First-principles data

Compound & Space group & System & experiment & Theory & Remark & Result \\
\hline
ZrCuNaO$_3$ & Cmcm, No. 63 & - & - & PBEsol & - & mean electron effective mass 0.99 electron masses \\
ZrY$_2$P$_3$ & P-3m1, No. 164 & - & - & LAK & doubtful: it includes the strain energy of another functional's geometry & formation energy -1.67 eV per atom \\
Cu$_4$Pd$_2$Ti & C2/m, No. 12 & in the unit cell of TiPd$_2$Au$_4$ & - & r²SCAN & - & mean distance to the nearest neighbour 2.710 Å; mean distance from the Cu site to its 12 nearest neighbours 2.861 Å \\
WNb$_2$Si$_3$C$_6$ & P3m1, No. 156 & +6.75% shear deformation between [11-20] and [0001] & - & vdW-DF3-opt1 & - & calculated band gap 0.00 eV \\
C$_{22}$H$_{18}$N$_4$O$_6$S$_2$ & P2$_1$/c, No. 14 & uniaxial strain ∥ [100]: +0.5% & unstrained C22H18N4O6S2 (P21/c): volume 9.99 Å³/atom (123 K, diffraction) & MACE-MPA-0+D3(BJ) (machine-learned potential) & - & volume 10.6 Å³ per atom \\
Ni$_2$Co & C2/m, No. 12 & uniaxial strain ∥ [010]: -3% & - & PBEsol & - & net magnetic moment 0.96 μB per atom \\
Cd$_5$Ir$_2$Ba & Immm, No. 71 & - & - & BEEF-vdW & - & density of states within about 0.2 eV of the Fermi level 0.452 states/eV per atom \\
zinc blende HgS & - & - & HgS (F-43m): optical gap 0.54 eV (film, absorption edge from transmission and reflection) & rev-vdW-DF2 & - & calculated band gap 0.00 eV \\
ZrIrSi & Pnma & - & - & WC & doubtful: it includes the strain energy of another functional's geometry & energy relative to the P-62m structure -37.98 meV/atom \\
NiAl2 & Fm-3m & on the lattice of PdAl2 & - & r²SCAN & - & elastic Debye temperature 445.9 K \\
YbKBr$_3$ & Pm-3m, No. 221 & -0.75% (111) biaxial strain & - & r2SCAN+SOC & 4f levels left out & calculated smallest direct gap 4.703 eV \\
ZnMnPbF$_6$ & P312, No. 149 & - & - & MACE-MPA-0 (machine-learned potential) & - & lowest optical phonon at the zone centre (negative if imaginary) 70.03 cm⁻¹ \\